Simulation summary

| Compound | Space group | Case | Method | Remark | Result | experiment |
|---|---|---|---|---|---|---|
| GeSb4SnTe8 | - | free-standing 2D crystal | SCAN | doubtful | EA 4.27 eV | - |
| rhombohedral potassium lithium bismuth oxide KLiBi2O6 | R32 | - | MACE-MPA-0+D3(BJ) (machine-learned potential) | - | maximum phonon frequency at Γ (simulation cell) 673.9 cm-1 | - |
| N2OSi2 | - | (110) slab, about 9 Å thick, with As for the outermost N | LAK | - | calculated bandgap 1.11 eV | - |
| tetragonal Ge2SiSn | I-42d | - | r2SCAN | - | V/N 24.6 A^3/atom | - |
| In3Se2S | Cm | sheet, 1 layer | optB88-vdW | doubtful | IP 6.17 eV | - |
| TiMoN2 | P-6m2 | C substituting for N, under +0.8% of biaxial strain in the (0001) plane, 25% C | revPBE | - | density of states within about 0.4 eV of the Fermi energy 0.455 states/eV per atom | - |
| beta-GaS | P63/mmc | free-standing 2D crystal, 3 layers | LDA | - | EA 4.26 eV | - |
| monoclinic CoGe | C2/m | (100) surface, 11.6 Å film | PBEsol | - | work function 4.28 eV | - |
| orthorhombic niobium tungsten sulfide NbW3S8 | Pmm2 | neutral Nb on the W site (site 3 of 3), 24-atom cell | PBE+D3(BJ) | doubtful | density of states within about 0.4 eV of the Fermi energy 0.346 states/eV per atom | - |
| monoclinic Al4AsGaP4 | Cm | neutral Al monovacancy (site 1 of 4), 30-atom cell | HSE06 | doubtful: the moment doesn't fit the electron count, so bands are partly filled on this k-mesh | calculated maximum gap around the Fermi energy 1.168 eV; calculated energy of the lowest unoccupied state relative to the highest occupied state 0.000 eV; total magnetization of the cell 2 Bohr magnetons; max. atomic spin moment ms 0.316 Bohr magnetons | - |
| monoclinic magnesium zinc oxide Mg5ZnO6 | C2/m | Cu atom occupying a Mg lattice site (site 2 of 3), 10% Cu | r2SCAN | - | a 15.43 Å; lattice parameter b 2.990 Å; unit cell dimension c 5.143 Å; mean distance between the dopant and its 6 nearest neighbours 2.124 Å; atomic volume change ΔΩ/Ω0 0.334 % | - |
| monoclinic AlAsGa2Sb2 | C2 | - | LAK | - | calculated maximum gap around the Fermi energy 0.838 eV; calculated energy of the lowest unoccupied state relative to the highest occupied state 0.838 eV | - |
| orthorhombic zirconium oxide ZrO2(010) | Pnma | 4.0 Å film | PBEsol | - | calculated min. direct gap 4.790 eV | bulk ZrO2 (monoclinic, P21/c): smallest direct gap = 5.3 eV (electron energy loss spectroscopy) |
| θ-Al2Cu | I4/mcm | (101) surface, 3.8 Å film | LDA | doubtful: it includes the strain energy of another functional's geometry | γ_surf 1.38 J/m^2 | - |
| triclinic mercury zinc telluride Hg2ZnTe3 | P1 | - | r2SCAN | - | a 4.528 Å; lattice parameter b 7.870 Å; unit cell dimension c 11.99 Å | - |
| BiSb3Te6 | - | neutral Te monovacancy (site 6 of 6) in a sheet, 20-atom cell | PBE+D3 | doubtful | IP 4.64 eV | - |
| H-BLaO3(010) | P21/m | 7.7 Å film | PBE | - | IP 6.23 eV | - |
| L10 PdNi | P4/mmm | - | RPBE | - | elastic constant C12 96.86 GPa; elastic constant C13 136.8 GPa; elastic constant C33 199.2 GPa; elastic constant C44 97.07 GPa; max. atomic spin moment ms 0.849 Bohr magnetons; isotropic Poisson ratio (VRH) 0.321 | - |
| monoclinic Br5Cl5Cs2Sn4 | Cm | - | PBEsol | - | V/N 30.8 A^3/atom | - |
| tetragonal RuCuAl4 intermetallic | P4/mmm | - | PBEsol | - | a 4.271 Å; unit cell dimension c 5.391 Å | - |
| rhombohedral GeSb2Se2Te2 | R3m | free-standing 2D crystal, 2 layers | rev-vdW-DF2 | doubtful: the gap is so narrow that the bands may be crossed or inverted | calculated min. direct gap 0.062 eV | - |
| trigonal nickel copper antimonide NiCuSb2 | P-3m1 | neutral Cu on the Ni site, 36-atom cell, from the pure elements | PBEsol | - | formation energy E_f 0.78 eV | - |
| α-HgNa(001) | - | 5.4 Å film | PBE | - | work function 2.79 eV | - |
| Na2LiSc3N3Cl3 | Cm | - | PBEsol | - | one-third of the trace of the high-frequency dielectric tensor 4.904; long-wavelength index of refraction (isotropic average) 2.215 | - |